Compound	Space group	Method	Remark	Total magnetic moment per atom [Bohr magnetons per atom]	measured
CdHSCl	Pmn21	r²SCAN	-	0.0	-
ZrTcCoZn	F-43m	r²SCAN	-	0.4	-
Tl4SiS4	P21/c	r2SCAN+rVV10	-	0.0	-
SrTeO₃	Ama2	r²SCAN	-	0.0	-
Li3UO4	I4/mmm	HSE	-	0.0	-
BaBiBS4	C2/m	r²SCAN	-	0.0	-
TaB	Cmcm	r²SCAN	-	0.0	-
Sr2GaSn	C2/m	r²SCAN	-	0.0	-
potassium calcium beryllium arsenide KCaBe₄As₄	Cmmm	r²SCAN	-	0.0	-
(H₃O)ReO₄	P4₁	r2SCAN+rVV10	-	0.0	-
CaZnSbH	P4/nmm	r²SCAN	-	0.0	-
KCuHfTeS₂	Cmcm	r²SCAN	-	0.0	-
Li-Cu-In compound Li₅CuIn₃	P3m1	r²SCAN	-	0.0	-
Zr₂B₂Se	P6₃/mmc	r2SCAN+rVV10	-	0.0	-
Rb-Au compound RbAu	P6₃/mmc	r2SCAN+rVV10	-	0.0	-
barium palladium germanide Ba₂Pd₂Ge	Fdd2	r²SCAN	-	0.0	-
Lu-Ni compound Lu₂Ni	I4/mcm	r²SCAN	-	0.0	-
Hf-Ir compound Hf₃Ir	I4̄2m	r²SCAN	the magnetic order is undecided	0.1	-
KBa₄As₃O	I4/mcm	r2SCAN+rVV10	-	0.0	-
potassium sodium oxide K₄Na₂O	I4/mmm	r2SCAN+rVV10	-	0.0	-
Ti2CO2	P-3m1	r2SCAN+rVV10	-	0.0	-
CsAlSe2	C2/c	r²SCAN	-	0.0	-
radium iridium hydride Ra₂IrH₄	I4/mmm	GGA-PBEsol	-	0.0	-
Cs₂MoO₂S₂	C2/c	r2SCAN+rVV10	-	0.0	-
indium hafnium fluoride In₂HfF₆	P3̄m1	r2SCAN+rVV10	-	0.0	-
Sr₂ZnTeO₆	Fm3̄m	HSE	-	0.0	-
Li-Ba-Bi compound Li₂BaBi₂	I4/mmm	GGA-PBE	-	0.0	-
Cu₃Se₂S	P6̄m2	r²SCAN	-	0.0	-
lithium titanium ruthenium germanide LiTiRuGe	F4̄3m	GGA-PBEsol	-	0.0	-
strontium cadmium tin selenide SrCdSnSe₄	Ama2	r2SCAN+rVV10	-	0.0	-
Tb-Pd-In compound Tb₂Pd₂In	P4/mbm	r²SCAN	4f moments left out	0.0	saturation moment per atom = 3.82 μB (in a saturating field, 2 K, magnetisation up to 14 T along the easy c axis)
K-Ga compound KGa₃	I4̄m2	r²SCAN	-	0.0	-